Computed values

monoclinic Mo₃Al₃SiGe₂ (No. 5) by PET-OMat-S (machine-learned potential) → G_VRH 98.30 GPa, Hill-averaged Young's modulus 245.3 GPa, highest Γ-point phonon frequency of the simulation cell 387.3 cm⁻¹, mixing enthalpy with respect to P3212 MoAlGe and P3212 MoAlSi 2.245 meV/atom, νH 0.248, longitudinal sound speed in the polycrystalline material 6.617 km s⁻¹
tetragonal Ba₃SiO₅ (No. 140) by PBEsol → formation energy -3.0 eV/atom
Sc₂PCl₂I, isolated sheet by RPBE → electron affinity (EA) 3.6 eV
Sb2STe2 (P1) by PBE+D3(BJ) → lattice parameter a 4.149 Å, b 10.09 Å, unit-cell parameter c 10.92 Å
trigonal Se (No. 152) by LDA → average volume per atom 23 A^3/atom; vs expt.: volume 27.26 Å³/atom (diffraction)
monoclinic Fe₃Ni₅ (No. 10) by PBEsol (remark: doubtful: it includes the strain energy of another functional's geometry) → formation energy 0.0 eV/atom
trigonal GaB₂AsSb₂ (No. 156) by r²SCAN → electronic DOS in a window of about ±0.4 eV centered on the Fermi energy 0.117 states/eV per atom
monoclinic ordered Hf₀.₇₅Ti₀.₂₅Te₂ (No. 10) by r2SCAN+rVV10 (remark: doubtful: it includes the strain energy of another functional's geometry) → formation energy -0.9 eV/atom